As measured, SiO2 (P42/mnm) has an optical gap of 8.75 eV (single crystal, 290 K, optical absorption threshold).
Task: estimate the DFT-PBEsol result for SiO2 (space group Pna21).
Answer: calculated lowest direct band-gap energy E_dir 5.682 eV

Task: estimate the DFT-r2SCAN result for Co6HfSi6Zr2 (space group C2/m) (+1.6% biaxial strain in the (001) plane).
Answer: longest Zr–neighbour distance in the first coordination sphere 3.081 Å and perpendicular strain ε_⊥ along the (001) normal -0.983 %

Q: What does SevenNet-0 (machine-learned potential) give for AlBNSb (space group Cm) (-0.75% uniaxial strain along [010])?
A: The strain energy E_s is 0.389 meV/atom and the longitudinal stress in uniaxial tension (+) or compression (−) is -1.009 GPa.

Task: estimate the DFT (LDA) result for AsGa2In2P3 (space group R3m) (+1% uniaxial strain along [0001]).
Answer: cell volume per atom 23.3 Å3/atom

In the lab, unstrained PtS2 (CdI2 type, P-3m1) shows a = 3.537 Å. In the lab, unstrained PtS2 (hexagonal, P-3m1) shows a density of 7.66 g/cm³ (powder).
Q: What does PBE+D3(BJ) give for PtS2 (space group P-3m1) (-1% biaxial strain in the (0001) plane)?
A: The lattice parameter along the a axis is 3.543 Å, the unit-cell parameter c is 4.751 Å, the density ρ is 8.333 g/cm^3, the mean NN distance is 2.385 Å, the minimum first-shell coordination distance d_min of Pt is 2.385 Å and the longest Pt–neighbour distance in the first coordination sphere is 2.385 Å.

Task: estimate the DFT-PBEsol result for ordered W0.5Mo0.5O3 (space group P4mm) (-2% biaxial strain in the (001) plane) (remark: doubtful).
Answer: unit-cell parameter c 4.088 Å, minimum first-shell coordination distance d_min of Mo 1.693 Å and perpendicular strain ε_⊥ along the (001) normal 2.538 %

Task: estimate the DFT-PBE result for ZnZr2 (space group I4/mmm).
Answer: D(E) averaged from about 0.2 eV below to about 0.2 eV above E_F 1.092 states/eV per atom and mean magnitude of the group velocity on the Fermi surface 3.169 10⁵ m/s

In the lab, unstrained Ge (Fd-3m) shows a volume of 22.64 Å³/atom (298 K, diffraction).
Q: What does rev-vdW-DF2 give for Ge (space group Ia-3) (-2% biaxial strain in the (111) plane)?
A: The cell volume per atom is 21.8 Å3/atom.

Task: estimate the DFT-PBEsol result for silicon carbide (space group P63/mmc) (remark: doubtful: it includes the strain energy of another functional's geometry).
Answer: energy per atom referenced to the P63mc structure 707.4 meV/atom

Q: What does DFT-PBEsol give for O8Si2TaY (space group I-4m2)?
A: The ΔE_f is -3.07 eV per atom.

Q: What does DFT-PBE give for Eu2O4Ti (space group I4/mmm) (remark: doubtful)?
A: The D(E) averaged from about 0.2 eV below to about 0.2 eV above E_F is 0.566 states/eV per atom and the electron spin polarization in an energy window around E_F is 82.82 %.

In experiments on unstrained KCrS2 (R-3m), the volume is 19.99 Å³/atom (diffraction).
Q: What does SevenNet-0 (machine-learned potential) give for potassium chromium disulfide (space group R-3m) (-1.2% biaxial strain in the (0001) plane)?
A: The cell volume per atom is 20.4 Å3/atom.

Task: estimate the DFT-PBEsol result for Ga7As6Sb (space group I-4m2) (-0.8% biaxial strain in the (001) plane).
Answer: cell volume per atom 23.3 Å3/atom

Measurements on CdTe (zincblende, F-43m) find a formation enthalpy of -22.1 kcal/mol, or -0.479 eV/atom.
Task: estimate the MACE-MPA-0 (machine-learned potential) result for cinnabar-type cadmium telluride.
Answer: ΔE_f -0.39 eV per atom

Task: estimate the DFT (LDA) result for ordered Ge0.75Si0.25 (space group P-6m2) (+3% uniaxial strain along [0001], other dimensions held) (remark: without LO-TO splitting).
Answer: highest-frequency Γ mode without LO–TO splitting 384 1/cm

Task: estimate the PET-OMAD-S+D3(BJ) (machine-learned potential) result for In3GaTe2Se2 (space group P3m1) (+1% biaxial strain in the (0001) plane).
Answer: strain energy E_s 1.401 meV/atom and half-trace of the in-plane stress tensor (compression negative) 0.749 GPa